zinc-blende gallium nitride, -3% biaxial strain in the (110) plane, other dimensions held / PBEsol / calculated electronic band gap: 2.02 eV; vs lab value: unstrained GaN (zincblende, F-43m): band gap 3.23 eV (direct, modulated photoreflectance)
TiTaCr4 (space group F-43m), -2% biaxial strain in the (110) plane / HSE06 / calculated electronic band gap: 0.00 eV
rhombohedral Pb3SeSnTe3 (space group R3m) / HSE06 / calculated electronic band gap: 0.78 eV
HfSnPt3Se10 (space group P3m1), at 1.5 GPa / LDA+SOC / calculated electronic band gap: 0.00 eV
cubic AuCa2Sb (space group Fm-3m) / LDA / calculated electronic band gap: 0.18 eV
Rb2GaScO4 (space group P2/m) / HSE06 / calculated electronic band gap: 4.68 eV
Mg2SeTe (space group R-3m), at 2 GPa / AM05 / calculated electronic band gap: 0.51 eV
orthorhombic tellurium dioxide (TeO2) (space group Aea2) / HSE06+D3(BJ) (remark: doubtful) / calculated electronic band gap: 0.52 eV; vs lab value: TeO2 (amorphous): optical gap 3.44 eV
MgTiZn (space group P4/nmm) / HSE06 / calculated electronic band gap: 0.00 eV
orthorhombic Br5ClRb2V2 (space group Amm2) / HISS (remark: not the ground state) / calculated electronic band gap: 4.52 eV
rhombohedral B2PSb (space group R3m), at 4 GPa / GLLB-SC / calculated electronic band gap: 0.58 eV
wolframite-type magnesium molybdate, -1.2% biaxial strain in the (001) plane / HSE06 / calculated electronic band gap: 3.95 eV; vs lab value: MgMoO4 (C2/m): optical gap 4.97 eV (the energy at which the edge's Urbach tails converge, from 100 to 500 K, by optical absorption, on a single crystal)
monoclinic Br5ClPb2Sr (space group Cm) / HSE06 / calculated electronic band gap: 4.34 eV
orthorhombic AlFe2Zr2 (space group Immm), +3% uniaxial strain along [100] / HSE12 / calculated electronic band gap: 0.00 eV
tetragonal Ge2Sn (space group P4/nmm), on the lattice of Ni2Sn / vdW-DF-cx / calculated electronic band gap: 0.00 eV
tetragonal HfNTa2 (space group P4/nmm) / r2SCAN+D3(BJ) / calculated electronic band gap: 0.00 eV
monoclinic Mo6Ta4TiZr (space group C2/m), at 7.5 GPa / LDA / calculated electronic band gap: 0.00 eV
rhombohedral Al2Ga3P3Sb2 (space group R3m) / HSEsol / calculated electronic band gap: 0.34 eV
CaC2-type barium peroxide, +3% shear strain between [001] and [110] / DSH (remark: doubtful: differences from other cells or methods may come from unequal k-meshes, smearings or other settings) / calculated electronic band gap: 5.46 eV
cubic Ba4O3 (space group P-43m) / B1WC / calculated electronic band gap: 0.64 eV
Ga7As6N (space group I-4m2) / PBEsol (remark: doubtful: the gap is so narrow that the bands may be crossed or inverted) / calculated electronic band gap: 0.10 eV
triclinic CuInSeSnTe3 (space group P1) / HSE06 / calculated electronic band gap: 1.14 eV
β-lutetium pyrosilicate, at 4 GPa / PBE0-1/3 / calculated electronic band gap: 8.20 eV; vs lab value: Lu2Si2O7 (C2/m) at ambient pressure: optical gap 7.15 eV (10 K, exciton peak in synchrotron VUV luminescence excitation)
triclinic BiInO8Ta2 (space group P-1), +1.6% biaxial strain in the (001) plane, other dimensions held / PBEsol / calculated electronic band gap: 3.02 eV